| Crystal | Space group | Case | expt. | Method | Remark | Result |
|---|---|---|---|---|---|---|
| CdNa2GeS4 | I-42m, No. 121 | - | - | GGA-PBEsol | - | static relative permittivity 14 |
| AgK4RbSb2 | R-3m, No. 166 | - | - | PBEsol+D4+SOC | without LO-TO splitting | ω_max(Γ) 194 cm^-1 |
| RhNb3 | Pm-3n, No. 223 | - | volume = 16.73 Å³/atom (diffraction) | HSE12+SOC | - | V/N 17 A^3/atom |
| La4Se3O4 | Amm2, No. 38 | (010) biaxial strain, ε = -0.8% | La4Se3O4 (Amm2): a = 8.579, b = 4.094, c = 13.165 Å (298 K, diffraction, on the paper's own axes); unstrained La4Se3O4 (Amm2): density = 6.19 g/cm³ (single crystal, directly measured density) | r²SCAN | - | cell length a 8.484 angstrom; b 4.132 angstrom; lattice parameter c 13.15 angstrom; density 6.173 g/cm^3; average nearest-neighbour interatomic distance 2.467 angstrom; smallest first-neighbour distance of oxygen 2.359 angstrom |
| Pb6SnSi | P3m1, No. 156 | - | - | HSE | - | elastic stiffness c33 63.02 GPa; elastic stiffness c44 12.71 GPa; Poisson's ratio (Voigt–Reuss–Hill average) 0.319; aggregate compressional wave velocity VP 2.625 km s⁻¹; polycrystalline shear wave velocity 1.354 km s⁻¹; Debye characteristic temperature from elastic data 134.6 K |
| AlBaAs2O8 | P-3m1, No. 164 | at the lattice parameters of BaAlP2O8 | - | r²SCAN | - | lowest q = 0 optical phonon frequency ν_opt (minus sign if imaginary) -175.3 cm^-1 |
| Al2TeS | C2/m, No. 12 | - | - | DD-r2SCANH | - | calculated band-gap energy 2.2 eV |
| CdCaGe | P4/nmm, No. 129 | - | - | r²SCAN | without LO-TO splitting | ω_max(Γ) 186 cm^-1 |
| Mo3In | Cmmm | - | - | PET-OMat-S (machine-learned potential) | without LO-TO splitting | ω_max(Γ) 237 cm^-1 |
| LaRbSeTe | R3m, No. 160 | - | - | GGA-PBEsol | - | lowest q = 0 optical phonon frequency ν_opt (minus sign if imaginary) 64.42 cm^-1; average κL at room temperature 1.791 W/(m K); lattice thermal conductivity perpendicular to the c axis at room temperature 2.131 W/(m K); c-axis κ_lat at room temperature 1.109 W/(m K); direction-averaged lattice contribution to the thermal conductivity at room temperature with every element isotopically pure 1.807 W/(m K) |
| InGaAl4N3P3 | Cm | +1.5% uniaxial strain along [100] | - | GGA-PBEsol | - | strain-induced change in total energy 1.697 meV per atom; uniaxial tensile stress (negative in compression) 2.315 GPa |
| Al2B2N2SbAs | Cm, No. 8 | - | - | GGA-PBEsol | - | V/N 13 A^3/atom |
| aluminum monoxycarbide (Al2CO) | P-4m2, No. 115 | - | - | TASK | - | calculated band-gap energy 2.0 eV |
| Au2Ti | I4/mmm, No. 139 | - | - | PBEsol+DMFT | - | highest long-lived on-site d-electron moment in the paramagnetic (PM) phase 0.406 μ_B; maximum short-time (τ = 0) d-shell moment 1.685 μ_B; mass enhancement m*/m 1.470 |
| HgMgS2 | Cm, No. 8 | - | - | GGA-PBEsol | - | static relative permittivity 18 |
| MoZrS3Te | P3m1, No. 156 | - | - | DFT-LDA | - | formation energy -0.9 eV per atom |
| CsTiO6Cl | P312 | -1.2% biaxial strain in the (0001) plane | - | r2SCAN-L | - | V/N 15 A^3/atom |
| Pd3Ti | I4/mmm, No. 139 | - | - | HISS | - | near-Fermi-level density of states (DOS, window half-width ≈ 0.4 eV) 0.307 states/eV per atom |
| bismuth oxytelluride (Bi2O2Te) | I4/mmm, No. 139 | - | - | LDA (VWN) | - | near-Fermi-level density of states (DOS, window half-width ≈ 0.2 eV) 0.067 states/eV per atom |
| CuGePS | R3m, No. 160 | shear strain of +2.25% between the [1-100] and [11-20] directions | - | r2SCAN+rVV10 | - | near-Fermi-level density of states (DOS, window half-width ≈ 0.2 eV) 0.048 states/eV per atom |
| GaAgPt2 | Fmmm, No. 69 | - | - | r2SCAN+D3(BJ)-ATM | - | V/N 15 A^3/atom |
| K2TlVSe4 | I-42m | +2% uniaxial strain along [001] | - | DD-PBE0 | - | calculated band-gap energy 2.4 eV |
| InSc2LaN | P4/mmm, No. 123 | - | - | TM | - | near-Fermi-level density of states (DOS, window half-width ≈ 0.4 eV) 0.600 states/eV per atom |
| delafossite CoPdO2 | - | shear strain of +1.2% between the [11-20] and [1-100] directions | - | r²SCAN | - | average nearest-neighbour interatomic distance 1.917 angstrom; smallest first-neighbour distance of oxygen 1.889 angstrom; d_max from O to its first coordination shell 2.000 angstrom |
| AlSnKF6 | P1, No. 1 | - | - | AM05 | - | calculated minimum direct band gap 4.891 eV |
| copper metasilicate (CuSiO3) | R-3, No. 148 | - | CuSiO3 (dehydrated dioptase, R-3): band gap = 3.52 eV (powder, 300 K, UV-VIS reflectance) | HLE17 | - | calculated band-gap energy 0.0 eV |
| Pb4SiGe3 | P3m1, No. 156 | (10-10) biaxial strain, ε = -1.5% | - | GGA-PBEsol | - | near-Fermi-level density of states (DOS, window half-width ≈ 0.2 eV) 0.183 states/eV per atom; strain-induced change in total energy 3.720 meV per atom; mean in-plane stress (negative in compression) -1.285 GPa |
| ZnHgMgSe3 | P3m1, No. 156 | - | - | r²SCAN | without LO-TO splitting | ω_max(Γ) 295 cm^-1 |
| B20 CoSi | P213 | +3% uniaxial strain along [111] | - | HSE | - | V/N 10 A^3/atom |
| Ti6CSb | R-3, No. 148 | - | - | GGA-PBEsol | - | elastic stiffness c33 238.0 GPa; elastic stiffness c44 69.39 GPa; Poisson's ratio (Voigt–Reuss–Hill average) 0.264; aggregate compressional wave velocity VP 6.458 km s⁻¹; polycrystalline shear wave velocity 3.657 km s⁻¹; Debye characteristic temperature from elastic data 482.4 K |
| Hg2SSe | P63mc, No. 186 | - | - | GGA-PBEsol | - | shear modulus (VRH average) 14.76 GPa; E_VRH 40.65 GPa; elastic stiffness c11 75.80 GPa; elastic stiffness c12 48.46 GPa; elastic stiffness c13 39.76 GPa; elastic stiffness c33 87.61 GPa |
| NiPd2Ta | P4/mmm, No. 123 | (001) biaxial strain, ε = -1.2% | - | DFT-LDA | - | near-Fermi-level density of states (DOS, window half-width ≈ 0.2 eV) 1.649 states/eV per atom; avg. Fermi velocity vF 1.903 10⁵ m/s; maximum spin magnetic moment on a single atom 0.000 μ_B; strain-induced change in total energy 4.558 meV per atom; mean in-plane stress (negative in compression) -4.467 GPa |